## Bi3YO6 (space group R-3)
r²SCAN results
formation energy: -1.86 eV/atom

## AgHg2GaSe4 (space group I-42m)
r2SCANh results
theoretical band gap: 0.56 eV

## lithium calcium germanate (Li2CaGeO4) (space group I-42m)
HSE06 results
theoretical least direct gap: 6.23 eV

## Rh2Sc3Si3 (space group Cmcm)
r²SCAN results
density: 5.29 g/cm³
energy above competing phases: 17 meV/atom
cohesive energy: 5.70 eV/atom
states at Fermi level: 0.45 per eV per atom

## MgFe2O9P2 (space group Pnma)
r2SCAN+U results
volume: 11.4 Å³/atom

## Bi2Ca3Te6 (space group R-3m)
r2SCAN+U results
shear modulus: 17 GPa
Young's modulus: 41 GPa

## TmTiGe (space group P4/nmm)
r2SCAN+DMFT at 600 K with a fixed double counting results
remark: 4f levels left out
magnetic ions' share of the states at the poorer edge of the gap by DMFT, taken as 0 if there is no gap or a wide band sets it: 0.00 %

## Mn5O8 (space group C2/m)
PBE0 results
volume: 10.4 Å³/atom
experimental value: volume 10.42 Å³/atom (diffraction)